First-principles data

Crystal, Space group, Functional, Remark, Formation energy from the elements [eV per atom], experimental value
FeGa3, P42/mnm, "PET-OMat (a learned potential that was trained on PBE), at its own relaxed structure and not DFT's", -, -0.23, "formation enthalpy = -99.2 kJ/mol (powder, 298 K, direct synthesis calorimetry)"
ordered Ba0.9Sr0.1TiO3, P4, B3LYP, -, -3.38, -
AgIO3, Pca21, DFT-HSE06, -, -0.24, formation enthalpy = -171.1 kJ/mol (298 K)
Cs2ZnGe3S8, P21/c, RPBE, it relaxed far from the starting structure, -0.72, -
rhenium tetraboride (ReB4), P63/mmc, DFT-r2SCAN, -, -0.20, -
BaLa2In2Se7, Pbam, optB88-vdW, -, -1.52, -
α-tungsten monoboride, -, revPBE, -, -0.36, "formation enthalpy = -71.1 kJ/mol (tetragonal, 298 K)"
Hg3AsS4Cl, P63mc, BLYP, it relaxed far from the starting structure, -0.13, -
β-magnesium molybdate, -, revPBE, -, -2.21, "formation enthalpy = -329.9 kcal/mol, or -2.384 eV/atom (298 K)"
BaFeF4, Cmc21, r2SCANh, -, -3.42, -
Ba6BiB3S12, P21/c, revPBE+D3, -, -1.52, -
Sc5Ga3, P63/mcm, BLYP, -, -0.49, "formation enthalpy = -475.2 kJ/mol (powder, 298 K, direct synthesis calorimetry)"
Tl3PS4, Pnma, revPBE, it relaxed far from the starting structure, -0.43, -
1T-vanadium diselenide, P-3m1, DFT (LDA), -, -0.73, -
ZnSnSb2, I-42d, r2SCAN+rVV10, -, -0.08, -
chalcopyrite-type zinc silicon phosphide, -, BEEF-vdW, -, -0.34, "formation enthalpy = -123.9 kJ/mol, or -0.321 eV/atom"
LiEuPSe4, Ama2, vdW-DF-cx, -, -0.90, -
CsBa2SnS4Cl, P21/c, LAK, -, -1.85, -
perovskite rubidium cobalt fluoride, -, optB88-vdW, -, -2.41, -
CsNbB2O6, Pmn21, vdW-DF-cx, -, -2.59, -
alamosite (lead metasilicate), -, DFT-r2SCAN, -, -2.37, formation enthalpy = -2.375 eV/atom (monoclinic)
RhPb, P6/mmm, "MACE-MPA-0 (a learned potential that was trained on PBE), at its own relaxed structure and not DFT's", -, -0.06, formation enthalpy = -33 kJ/mol (high-temperature direct synthesis calorimetry)
L12 CrPt3, Pm-3m, MS2, -, -0.30, -
D022 NbAl3, I4/mmm, "PET-MAD (a learned potential that was trained on r2SCAN), at its own relaxed structure and not DFT's", -, -0.47, -